First-principles data

We ran MEAM (force field) on CrNi3 in P-6m2 and found that its volume per atom is 11 Å³ per atom.
When hafnon (hafnium silicate) is calculated with SevenNet-l3i5 (machine-learned potential), the volume per atom is 11 Å³ per atom. Experiment gives HfSiO4 (I41/amd) a volume of 10.73 Å³/atom (diffraction).
When aluminum arsenide (AlAs) is calculated with SCAN, the volume per atom is 23 Å³ per atom. As measured, it has a volume of 22.67 Å³/atom (diffraction).
We ran DFT-r2SCAN on Li9Bi2Sb in Immm and found that its volume per atom is 18 Å³ per atom.
When the cadmium tin antimonide CdSnSb$_{2}$ in P3m1 is calculated with DFT-PBEsol, the volume per atom is 34 Å³ per atom.
When the iron cobalt boride FeCoB$_{2}$ in Pmn2$_{1}$ is calculated with MACE-MPA-0 (machine-learned potential), the volume per atom is 8 Å³ per atom.
When defect chalcopyrite CdIn2Se4 in I-4 is calculated with MACE-MPA-0+D3(BJ) (machine-learned potential), the volume per atom is 29 Å³ per atom.
When the barium calcium titanium oxide BaCaTiO$_{4}$ in I4mm is calculated with SevenNet-l3i5 (machine-learned potential), the volume per atom is 14 Å³ per atom.
When Si4Ge2CSn in Pm is calculated with DFT-PBEsol, the volume per atom is 19 Å³ per atom.
When ordered Hf$_{0.5}$Zr$_{0.5}$O$_{2}$ in P2$_{1}$/m is calculated with SevenNet-0+D3(BJ) (machine-learned potential), the volume per atom is 11 Å³ per atom.
We ran BLYP on anti-CdI2-type silver subfluoride and found that its volume per atom is 16 Å³ per atom. Experimentally, it has a volume of 14.56 Å³/atom (diffraction).
When Fe2P-type Pt$_{2}$Ge is calculated with MACE-MPA-0 (machine-learned potential), the volume per atom is 16 Å³ per atom.
We ran SevenNet-0 (machine-learned potential) on Ni$_{3}$AgIn$_{8}$ intermetallic in P422 and found that its volume per atom is 20 Å³ per atom.
We ran DFT-PBEsol on TiPd$_{3}$Si$_{3}$Ge in Pm and found that its volume per atom is 15 Å³ per atom.
We ran EAM (force field) on Pd5Pt3 in I4/mmm and found that its volume per atom is 15 Å³ per atom.
We ran DFT-PBEsol on Li3NbS4 in P-43m and found that its volume per atom is 27 Å³ per atom.
When Zn$_{6}$SeTe$_{5}$ in P1 is calculated with MACE-MPA-0 (machine-learned potential), the volume per atom is 29 Å³ per atom.
When Pb$_{6}$Te$_{2}$SSe$_{3}$ in Cm is calculated with DFT-PBE, the volume per atom is 33 Å³ per atom.
When the rubidium molybdenum ruthenium arsenide RbMoRuAs$_{2}$ in I$\bar{4}$m2 is calculated with DFT-PBE, the volume per atom is 23 Å³ per atom.
We ran r²SCAN+rVV10 on SnPbGe$_{2}$Se$_{4}$ in Pm and found that its volume per atom is 26 Å³ per atom.
We ran r²SCAN+D3(BJ) on NbWS4 in Cm and found that its volume per atom is 18 Å³ per atom.
We ran DFT-PBE on the bismuth gallium bromide Bi$_{3}$GaBr$_{3}$ in Pm$\bar{3}$m and found that its volume per atom is 34 Å³ per atom.
When lithium hafnate (Li$_{2}$HfO$_{3}$) in C2/c is calculated with MACE-MPA-0 (machine-learned potential), the volume per atom is 10 Å³ per atom.
When BiSbSeTe$_{2}$ in Cm is calculated with DFT-PBEsol, the volume per atom is 31 Å³ per atom.
We ran Stillinger-Weber (force field) on CdHgTe2 in P3m1 and found that its volume per atom is 34 Å³ per atom.
When the potassium lanthanum titanium oxide KLaTiO$_{4}$ in P4/nmm is calculated with MACE-MPA-0+D3(BJ) (machine-learned potential), the volume per atom is 14 Å³ per atom. In the lab, KLaTiO4 (P4/nmm) shows a volume of 14.20 Å³/atom (298 K, diffraction).
When Ga5P2As2Sb in R3m is calculated with MACE-MPA-0 (machine-learned potential), the volume per atom is 24 Å³ per atom.
When K4Ag2SbAs in Amm2 is calculated with SevenNet-l3i5 (machine-learned potential), the volume per atom is 33 Å³ per atom.
When SnPbSTe in R3m is calculated with DFT-PBE, the volume per atom is 30 Å³ per atom.
When PbLi$_{2}$Sn intermetallic in Fm$\bar{3}$m is calculated with DFT-PBEsol, the volume per atom is 21 Å³ per atom.
We ran r²SCAN+D3(BJ) on HfPt$_{2}$Se$_{3}$S$_{2}$Te in Cm and found that its volume per atom is 23 Å³ per atom.
We ran DFT-PBE on IrPd2NiGe2 in P-4m2 and found that its volume per atom is 15 Å³ per atom.